Compound; Space group; Theory; Result; measured
SbF3; Imm2; r2SCAN+D3; volume 15.8 Å³ per atom; SbF3 (Ama2): volume 16.76 Å³/atom (diffraction)
CsGe2SiP3; Pmc21; r2SCAN+rVV10; net magnetic moment 0.00 μB per atom; -